Computed values

| Crystal | Symmetry | System | Functional | Remark | Result | experiment |
|---|---|---|---|---|---|---|
| CsRbBr4 | C2/m | - | PBEsol | - | average high-frequency dielectric constant 3.851; polarization-averaged long-wavelength refractive index 1.962 | - |
| cubic NaAg3TiSe4 | P-43m | - | SCAN | - | heat of formation -0.72 eV per atom | - |
| tetragonal Ag2ScSn | P4/mmm | - | PBEsol | without LO-TO splitting | ω_max(Γ) 226 1/cm | - |
| tetragonal RhPd2Sn | P4/mmm | - | PBEsol | - | electronic density of states near the Fermi level (within about 0.2 eV) 0.978 states/eV per atom; Fermi-surface average of v_F 2.844 10⁵ m/s; Voigt–Reuss–Hill shear modulus 65.75 GPa; Young's modulus (Voigt–Reuss–Hill average) 177.4 GPa; elastic stiffness c11 255.5 GPa; elastic stiffness c12 177.4 GPa | - |
| cubic ScHfRh2 | Fm-3m | - | PBEsol | - | cell parameter a 6.422 angstrom; mass per unit volume 10.76 g/cm3; ⟨d_NN⟩ 2.781 angstrom; mean interatomic distance between hafnium and its 8 nearest neighbouring atoms 2.781 angstrom | - |
| Na2Ga2O2SSe | Pm | - | PBEsol | - | average volume per atom 19.1 Å³ per atom | - |
| tetragonal Sc2TiInO | P4/mmm | in the unit cell of Sc2TiAlO | r2SCAN+D3(BJ) | - | electronic density of states near the Fermi level (within about 0.2 eV) 0.651 states/eV per atom; spin polarization near E_F 10.40 %; largest local magnetic moment (spin contribution) 0.648 μ_B | - |
| trigonal Ga3PSb2 | P3m1 | external pressure of 2 GPa | PBEsol | - | average volume per atom 24.8 Å³ per atom | - |
| Rb3TlCl4 | I4/mmm | +3% biaxial strain in the (100) plane | DD-RSH-CAM | - | computed band gap 6.66 eV | - |
| Ca2MgBiAs | Cmc21 | - | OFR2 | - | heat of formation -0.96 eV per atom | - |
| rhombohedral TiSn2Se6 | R-3 | - | HSE06+D3(BJ) | - | average volume per atom 23.6 Å³ per atom | - |
| Zn3GeN | Pm-3m | - | r2SCAN+SOC | - | electronic density of states near the Fermi level (within about 0.2 eV) 0.418 states/eV per atom | - |
| rock-salt PbSe | Fm-3m | ε_[111] = -1.2%, uniaxial | PBEsol | doubtful: the gap is so narrow that the bands may be crossed or inverted | computed band gap 0.06 eV | unstrained PbSe (Fm-3m): band gap = 0.26 eV (295 K, optical absorption edge) |
| orthorhombic ordered Ta0.5Nb0.5B2 | Pmmm | (1+1) SL | PBEsol | - | electronic density of states near the Fermi level (within about 0.4 eV) 0.324 states/eV per atom; Voigt–Reuss–Hill shear modulus 218.7 GPa; Young's modulus (Voigt–Reuss–Hill average) 531.4 GPa; Drude plasma energy ħω_p averaged over directions 8.514 eV; (ρλ)_avg over directions 6.128 10⁻¹⁶ Ω m²; VRH Poisson's ratio 0.215 | - |
| Cs2CaICl3 | Immm | - | r2SCAN+D3(BJ) | - | conduction-band effective mass 0.46 m₀ | - |
| monoclinic AlBN2 | Cm | - | r2SCAN+rVV10 | - | minimum optical phonon frequency ω_min at the Γ point (imaginary modes negative) 249.4 1/cm; directionally averaged lattice thermal conductivity κ_L at 300 K 216.6 W/m·K; Tr(κ_L)/3 at 300 K with zero isotopic mass variance 224.0 W/m·K | - |